DFT results

formula  symmetry  case  method  remark  result  lab value
V<sub>13</sub>Ni<sub>3</sub>  P4/mmm  neutral vacancy on the Ni sublattice (v<sub>Ni</sub>) (site 1 of 3), 32-atom supercell  PBEsol  -  average displacement of first-nearest-neighbor atoms away from the defect site -0.115 Å; greatest distance moved by any host atom 0.115 Å  -
WVN<sub>2</sub> (10-10)  P-3m1  7.3 Å slab  PBE  -  DOS near E<sub>F</sub> (about ±0.2 eV) 0.664 states/eV per atom  -
orthorhombic CuTe  -  2D sheet, layer count 1  r2SCAN+D3(BJ)  -  vacuum work function 4.7 eV  -
Mg<sub>3</sub>ZnIn<sub>2</sub>  Amm2  -  PBE  -  DOS near E<sub>F</sub> (about ±0.4 eV) 0.394 states/eV per atom; MgIn–MgZn mixing energy (P-6m2 endmembers as reference) 5.618 meV/atom  -
MoW<sub>3</sub>O<sub>12</sub>  Im-3m  -  PBE  -  Debye temperature from elastic constants 611.9 K  -
LaAlO3  I4/mcm  (100) surface, 10.8 Å film  LDA  -  E<sub>vac</sub> − E<sub>CBM</sub> 3.0 eV  -
pyrite-type CuS<sub>2</sub> (001)  -  5.7 Å slab  PBE+D3  -  calculated E<sub>gap</sub> 0.0 eV  bulk CuS2 (Pa-3): band gap = 0 eV (a metal, no gap)
W2MoS3Se3  Cm  sheet, 2 layers  HSE06@PBE  doubtful  ionization energy 5.5 eV  -
WMoTe<sub>4</sub>  Pmmn  2D sheet, 4 monolayers  optB88-vdW  -  E<sub>vac</sub> − E<sub>CBM</sub> 4.1 eV  -
AgNO<sub>2</sub>  Imm2  -  HSE06@PBE  -  calculated E<sub>gap</sub> 2.8 eV  -
AcH<sub>2</sub> (111)  Fm-3m  13.5 Å slab  r2SCAN  -  surface energy per unit area 0.6 J/m2  -
FePtNi<sub>6</sub>  P4/mmm  substitutional Ir on the Pt site (Ir<sub>Pt</sub>), 1-in-4 replacement  LDA  -  DOS near E<sub>F</sub> (about ±0.4 eV) 1.343 states/eV per atom; degree of spin polarisation around E<sub>F</sub> -41.47 %; cell spin magnetic moment 26.53 Bohr magnetons; maximum atom-resolved spin moment 2.773 Bohr magnetons  -
As<sub>3</sub>Sb<sub>3</sub>Se<sub>4</sub>Te<sub>5</sub>  -  2D sheet  PBE  doubtful  E<sub>vac</sub> − E<sub>CBM</sub> 4.1 eV  -
In<sub>3</sub>AlGa<sub>2</sub>S<sub>3</sub>Se<sub>3</sub>  Cm  2D sheet, layer count 1  PBE+D3(BJ)  doubtful  E<sub>vac</sub> − E<sub>CBM</sub> 4.3 eV  -
TaPtAs<sub>2</sub>Br<sub>2</sub>  Pm  -  PBE+D3(BJ)  -  DOS near E<sub>F</sub> (about ±0.2 eV) 0.376 states/eV per atom  -
YLuO3  R32  neutral O vacancy (site 2 of 2), 30-atom cell  PBE  -  average displacement of first-nearest-neighbor atoms away from the defect site 0.045 Å; greatest distance moved by any host atom 0.073 Å  -
GeSiN2O  P21  -  PBEsol  -  average electronic part of the relative permittivity 3.709  -
B1 KF (110)  -  3.8 Å slab  PW91  doubtful: it includes the strain energy of another functional's geometry  surface energy per unit area 0.3 J/m2  -
BN  F-43m  (110) surface, 3.8 Å film  r2SCAN  -  ionization energy 6.5 eV  -
Ga<sub>3</sub>NAs<sub>2</sub> (11-20)  P3m1  3.7 Å slab  PBEsol+D3(BJ)  -  ionization energy 5.6 eV  -
CuIn<sub>2</sub>S<sub>4</sub>  Fd-3m  -  PBE  doubtful  DOS near E<sub>F</sub> (about ±0.4 eV) 0.533 states/eV per atom  -
epsilon-InSe  -  -  rSCAN  doubtful: it includes the strain energy of another functional's geometry  E<sub>form</sub> -0.7 eV/atom  InSe (phase not stated): formation enthalpy = -28.2 kcal/mol (298 K, combustion calorimetry)
Ag<sub>4</sub>Br<sub>3</sub>Cl  Pm-3m  neutral Cl self-interstitial (Cl<sub>i</sub>), pure-element reservoirs, 32-atom supercell  r2SCAN  -  E<sub>form</sub> 0.7 eV  -
TiSi  Cmmm  -  r2SCAN  -  DOS near E<sub>F</sub> (about ±0.2 eV) 0.540 states/eV per atom; Fermi velocity averaged over the Fermi surface 4.818 10⁵ m/s  -